Crystal, Space group, Case, Theory, Remark, Result, experimental value
Mn3Ge, #221, cell parameters taken from Ni3Ge, DFT (PBE), -, magnetic moment per atom 1.25 Bohr magnetons per atom, "unstrained Mn3Ge (D0_22, I4/mmm): saturation moment per atom = 0.23 μB (298 K, composition Mn3.4Ge)"
GeSi2O6, C2, -, DFT (PBEsol), -, m_e* 0.54 m_0, -
GeSiO4, #9, "-2.4% (001) biaxial strain, out-of-plane dimension fixed", DFT (PBE), doubtful, directionally averaged hole effective mass (harmonic mean) 4.517 m_0, -
Pb3Zr2TiO9, Pm, -, optB86b-vdW, -, m_e* 0.34 m_0, -
Y6AlGaN8, #12, -, DFT (PBE), -, ΔE_f -1.33 eV per atom, -
Sc3AlN4, #8, cell parameters taken from Ga3AlN4, DFT (PBEsol), -, mean nearest-neighbour (NN) spacing 1.897 Å; Sc-site bond length averaged over the 4 nearest neighbours 1.988 Å, -
AgCuGeTe3, Cm, -, DFT (PBE), -, mean atomic volume 29.7 Å^3/atom, -
SnGeS2Te2, #6, under an applied pressure of 1.5 GPa, PBE+D3(BJ), -, lattice parameter a 5.848 Å; cell parameter along the b axis 3.772 Å; unit-cell edge length c 6.459 Å; density 5.983 g/cc; mean nearest-neighbour (NN) spacing 2.649 Å; minimum first-shell distance around S 2.387 Å, -
RuIn3, #136, uniaxial strain ε = -3% along [110], HSE06@PBE, -, calculated bandgap energy 0.48 eV, -
PtNi2, I4/mmm, -, EAM (force field), -, mean atomic volume 11.8 Å^3/atom, -
BaFe2SnO6, #123, cell parameters taken from PbFe2SnO6, DFT (r2SCAN), doubtful, density of states within about 0.2 eV of the Fermi energy 0.352 states/eV per atom, -
α-lithium aluminium oxide, -, "[0001] axis strained by -1.5%, remaining dimensions unchanged", RPBE, -, ε(0) 12.7, -
MgNiO2, #227, -, MACE-MPA-0 (machine-learned potential), -, lowest q = 0 optical phonon frequency ν_opt (minus sign if imaginary) 175.7 cm-1, -
ZrTiS4, #115, -, DFT (PBE), -, calculated smallest direct gap 0.321 eV, -
Zr4Cr2C3N3, #99, FM ordering, SCAN, doubtful: the cell isn't fully relaxed, density of states within about 0.4 eV of the Fermi energy 0.518 states/eV per atom; spin polarisation in the vicinity of the Fermi level 4.47 %; maximum atom-resolved spin moment 2.675 μB, -
barium metatitanate (BaTiO3), #38, "biaxial ε_∥ = +2.4%, (100) plane", hybrid DFT (HSE06), -, calculated bandgap energy 4.13 eV, "unstrained BaTiO3 (perovskite, P4mm): band gap = 3.3 eV (approximate)"
WMoP2As2, Cm, -, vdW-DF-cx, -, density of states within about 0.2 eV of the Fermi energy 0.194 states/eV per atom, -
cadmium(II) telluride (CdTe), #180, -, DFT (PBEsol), without LO-TO splitting, highest phonon wavenumber at q = 0 (without LO–TO splitting) 170 cm-1, CdTe (F-43m): highest zone-centre phonon = 141 cm⁻¹ (Raman scattering)
Zr3TiO8, #121, "biaxial ε_∥ = +0.75%, (001) plane", MACE-MPA-0 (machine-learned potential), -, E(ε) − E(0) 1.825 meV atom⁻¹; mean biaxial stress (tension positive) 3.357 GPa, -
WS2, P63/mmc, -, GFN1-xTB (tight binding), -, directionally averaged hole effective mass (harmonic mean) 0.640 m_0; isotropic shear modulus μ (Hill approximation) 36.84 GPa; polycrystalline Young's modulus (Hill) 92.55 GPa; C11 204.8 GPa; C12 40.00 GPa, "WS2 (P63/mmc): Young's modulus = 302.4 GPa (monolayer); WS2 (single layer, P63/mmc): hole mass = 0.4 m_e (monolayer, film, 110 K, ARPES)"
V2ZrTi2N5, #8, -, DFT (PBE), -, ΔE_f -1.39 eV per atom, -
Y2OTe2, #187, uniaxial strain ε = +2% along [0001], hybrid DFT (HSE06), -, calculated smallest direct gap 1.351 eV, -
Ag5HgSbO6, #163, -, SevenNet-0 (machine-learned potential), -, ΔE_f -0.52 eV per atom, -
WSSe, #160, under an applied pressure of 1 GPa, PBE+D3(BJ), -, mean atomic volume 18.2 Å^3/atom, -